Computed values

| Formula | Space group | Case | observed | Theory | Average volume per atom [Å³ per atom] |
|---|---|---|---|---|---|
| B20 NiSi | P213 | - | NiSi (Pnma): volume 12.10 Å³/atom (diffraction) | DFT (PBEsol) | 11.2 |
| MgZn3SSe2Te | Pm, #6 | - | - | DFT (PBE) | 24.9 |
| Hf5Se7Te3 | P3m1 | - | - | PBE+D3(BJ) | 25.5 |
| BaAl4 | I4/mmm | - | - | DFT (PBEsol) | 22.9 |
| TiTaNb5Ru7 | Amm2, #38 | uniaxial strain ∥ [100]: -1% | - | PET-MAD-S 1.6 (machine-learned potential) | 15.7 |
| Mn3Ni3Sn2 | Pm, #6 | uniaxial strain ∥ [100]: +2.4% | - | DFT (PBE) | 14.3 |
| RhPtCo3Al10 | Pm, #6 | (001)-plane biaxial strain: +0.75% | - | PET-OMAD-S (machine-learned potential) | 15.7 |
| SiIn | Fm-3m, #225 | - | - | DFT (PBE) | 22.4 |
| Ga2Al3As5 | R3m | - | - | PET-OMat-S (machine-learned potential) | 23.7 |
| LaAlZrO5 | Amm2, #38 | at 6 gigapascals | - | r2SCAN meta-GGA | 14.7 |
| MgZnO2 | R-3m, #166 | - | - | PET-MAD-S 1.6+D3(BJ) (machine-learned potential) | 9.4 |
| RbNaO8Br2 | R3m, #160 | - | - | DFT-LDA | 18.0 |
| Cr3Fe3Ge2 | Amm2 | - | - | DFT (PBEsol) | 11.6 |
| InGaPAs | P3m1, #156 | (0001)-plane biaxial strain: +2.4% | - | r2SCAN meta-GGA | 25.2 |
| Ti2P4Se | P-6m2, #187 | - | - | PW91 | 23.2 |
| sillimanite (Al2SiO5) | Pnma | - | volume 10.35 Å³/atom (diffraction) | DFT (PBEsol) | 10.4 |